Computed values

According to r2SCAN, AuGeAs (C2) has a band gap's slope at 300 K (by thermal expansion) of -0.04 meV/K, a band gap's zero point shift (by thermal expansion) of -12 meV and a band gap's shift at 300 K (by thermal expansion) of -16 meV.
According to r2SCAN, Na2PdC2 (P-3m1) has a band gap's slope at 300 K of -0.34 meV/K, a band gap's zero point shift of -86 meV, a band gap's shift at 300 K of -155 meV, a band gap's change from 0 to 300 K of -69 meV and a mean electronic permittivity of 6.50.
At the r2SCAN level, Sr6TiO8 (Fm-3m) shows a band gap's slope at 300 K of -1.10 meV/K, a band gap's zero point shift of -619 meV, a band gap's shift at 300 K of -780 meV, a band gap's change from 0 to 300 K of -161 meV and a mean electronic permittivity of 3.60.
At the r2SCAN level, GaAlSb2 (I-42d) shows a band gap's slope at 300 K (by vibrations at a fixed lattice) of -0.32 meV/K, a band gap's zero point shift (by vibrations at a fixed lattice) of -36 meV and a band gap's shift at 300 K (by vibrations at a fixed lattice) of -109 meV.
According to r2SCAN, Sn2OF5 (C2/m) has a band gap's slope at 300 K of -1.82 meV/K, a band gap's zero point shift of -659 meV, a band gap's shift at 300 K of -1010 meV, a band gap's change from 0 to 300 K of -351 meV and a mean electronic permittivity of 2.90.
According to r2SCAN, calcium tantalum oxynitride (Pmc21) has a band gap's slope at 300 K (by thermal expansion) of 0.07 meV/K, a band gap's zero point shift (by thermal expansion) of 18 meV and a band gap's shift at 300 K (by thermal expansion) of 30 meV.
At the r2SCAN level, Mg3CdSe4 (P-43m) shows a band gap's slope at 300 K (by thermal expansion) of -0.05 meV/K, a band gap's zero point shift (by thermal expansion) of -19 meV and a band gap's shift at 300 K (by thermal expansion) of -24 meV.
At the r2SCAN level, In3AlO6 (R-3) shows a band gap's slope at 300 K (by thermal expansion) of -0.15 meV/K, a band gap's zero point shift (by thermal expansion) of -54 meV and a band gap's shift at 300 K (by thermal expansion) of -78 meV.
According to r2SCAN, Sr2SnS4 (Ama2) has a band gap's slope at 300 K (by vibrations at a fixed lattice) of -1.27 meV/K, a band gap's zero point shift (by vibrations at a fixed lattice) of -250 meV and a band gap's shift at 300 K (by vibrations at a fixed lattice) of -510 meV.
At the r2SCAN level, chalcopyrite MgSnAs2 (I-42d) shows a band gap's slope at 300 K (by vibrations at a fixed lattice) of -0.37 meV/K, a band gap's zero point shift (by vibrations at a fixed lattice) of -42 meV and a band gap's shift at 300 K (by vibrations at a fixed lattice) of -127 meV.
At the r2SCAN level, Ga3AlSb4 (P-43m) shows a band gap's slope at 300 K (by vibrations at a fixed lattice) of -0.27 meV/K, a band gap's zero point shift (by vibrations at a fixed lattice) of -29 meV and a band gap's shift at 300 K (by vibrations at a fixed lattice) of -92 meV.
According to r2SCAN, 4H-silicon carbide has a band gap's slope at 300 K of -0.22 meV/K, a band gap's zero point shift of -209 meV, a band gap's shift at 300 K of -241 meV, a band gap's change from 0 to 300 K of -32 meV and a mean electronic permittivity of 6.60. Measurements on SiC (P63mc) find an electronic permittivity of 6.56 (4-layer polytype, in the basal plane, long-wavelength limit of Cauchy fit to measured indices).